Calculated properties

In experiments on BaSi2 (orthorhombic, Pnma), the highest zone-centre phonon is 486 cm⁻¹ (film, Raman microscopy).
Q: What does GGA-PBEsol give for trigonal BaSi2 (sheared by +3.6% between the [0001] and [1-100] axes) (remark: without LO-TO splitting)?
A: The maximum zone-center phonon frequency (no LO-TO splitting) is 422 1/cm.

Q: What does HSE give for the Sc-Al compound ScAl2 [P6/mmm, No. 191] (remark: without LO-TO splitting)?
A: The maximum zone-center phonon frequency (no LO-TO splitting) is 369 1/cm.

In the lab, NO2 (Im-3) shows a highest zone-centre phonon of 1724 cm⁻¹ (Raman).
Q: What does r2SCAN+D3(BJ) give for alpha-NO2 (remark: without LO-TO splitting)?
A: The maximum zone-center phonon frequency (no LO-TO splitting) is 1799 1/cm.

Task: estimate the LDA result for K2H2Se [C2/c] (remark: without LO-TO splitting).
Answer: maximum zone-center phonon frequency (no LO-TO splitting) 4045 1/cm

In experiments on SiC (3-layer polytype, F-43m), the highest zone-centre phonon is 795 cm⁻¹ (Raman).
Q: What does r²SCAN give for 27R-SiC [R3m] (remark: without LO-TO splitting)?
A: The maximum zone-center phonon frequency (no LO-TO splitting) is 963 1/cm.

Q: What does PET-OMat-S (machine-learned potential) give for the La-Au-Cu compound La2AuCu [P4/mmm, No. 123] (remark: without LO-TO splitting)?
A: The maximum zone-center phonon frequency (no LO-TO splitting) is 108 1/cm.

Q: What does GGA-PBEsol give for the Ir-Cu compound IrCu8 [I4/mmm, No. 139] ([110] axis strained uniaxially by -0.75%) (remark: without LO-TO splitting)?
A: The maximum zone-center phonon frequency (no LO-TO splitting) is 247 1/cm.

Task: estimate the SevenNet-0 (machine-learned potential) result for ZnBiTe (zinc bismuth telluride) [Pmn21, No. 31] (remark: doubtful: it relaxed to a cell whose proportions differ from the given one's by over 8%; without LO-TO splitting).
Answer: maximum zone-center phonon frequency (no LO-TO splitting) 117 1/cm

Task: estimate the PET-OMat-S (machine-learned potential) result for the W-Ru-Co-Ni compound WRuCoNi [Pmmm, No. 47] (remark: without LO-TO splitting).
Answer: maximum zone-center phonon frequency (no LO-TO splitting) 248 1/cm

Task: estimate the GGA-PBEsol result for K2Ca2BiAs [P4mm] (+1.5% biaxial strain in the (001) plane, other dimensions held) (remark: without LO-TO splitting).
Answer: maximum zone-center phonon frequency (no LO-TO splitting) 200 1/cm

Task: estimate the r²SCAN result for YZr4O9 [P1] (at 10 GPa) (remark: without LO-TO splitting).
Answer: maximum zone-center phonon frequency (no LO-TO splitting) 696 1/cm

Task: estimate the r²SCAN result for MgGeF4 [Amm2] (remark: without LO-TO splitting).
Answer: maximum zone-center phonon frequency (no LO-TO splitting) 430 1/cm

Task: estimate the r²SCAN result for ordered Si0.25Ge0.75 [R3m, No. 160] (remark: without LO-TO splitting).
Answer: maximum zone-center phonon frequency (no LO-TO splitting) 405 1/cm

Task: estimate the GGA-PBEsol result for CuAlSe2 (copper aluminum selenide) [P42/m, No. 84] (remark: without LO-TO splitting).
Answer: maximum zone-center phonon frequency (no LO-TO splitting) 426 1/cm

Task: estimate the HSE result for Ti2TaVGe2 [P-4m2] (remark: without LO-TO splitting).
Answer: maximum zone-center phonon frequency (no LO-TO splitting) 328 1/cm

Q: What does PET-OMAD-S (machine-learned potential) give for Cd1 S1 Se1 Te1 Zn2 [C2, No. 5] (remark: without LO-TO splitting)?
A: The maximum zone-center phonon frequency (no LO-TO splitting) is 280 1/cm.

Task: estimate the rVV10 result for S1 Se1 Zr1 [P21/m, No. 11] (+1.5% (100) biaxial strain) (remark: without LO-TO splitting).
Answer: maximum zone-center phonon frequency (no LO-TO splitting) 293 1/cm

Q: What does PET-MAD-S 1.6 (machine-learned potential) give for F1 I1 Na1 [I4/mmm, No. 139] (remark: without LO-TO splitting)?
A: The maximum zone-center phonon frequency (no LO-TO splitting) is 343 1/cm.

Q: What does HSE06+D3 give for PbCl4 (lead chloride) [I-42m, No. 121] (remark: without LO-TO splitting)?
A: The maximum zone-center phonon frequency (no LO-TO splitting) is 339 1/cm.

Task: estimate the GGA-PBEsol result for AuGaSe2 (gold gallium selenide) [P42/m, No. 84] (remark: without LO-TO splitting).
Answer: maximum zone-center phonon frequency (no LO-TO splitting) 279 1/cm

Q: What does GGA-PBEsol give for MgCaO2 (magnesium calcium oxide) [R-3m, No. 166] (remark: without LO-TO splitting)?
A: The maximum zone-center phonon frequency (no LO-TO splitting) is 510 1/cm.

Q: What does r²SCAN give for C6 Ge5 Pb3 [Cm, No. 8] (remark: without LO-TO splitting)?
A: The maximum zone-center phonon frequency (no LO-TO splitting) is 1731 1/cm.

Task: estimate the GGA-PBEsol result for Mg3 S3 Se2 Zn2 [R3m, No. 160] (at 3 GPa) (remark: without LO-TO splitting).
Answer: maximum zone-center phonon frequency (no LO-TO splitting) 400 1/cm

Q: What does GGA-PBEsol give for Cu2InGaSe4 (copper indium gallium selenide) [I-4, No. 82] ([110] axis strained uniaxially by +1%) (remark: without LO-TO splitting)?
A: The maximum zone-center phonon frequency (no LO-TO splitting) is 231 1/cm.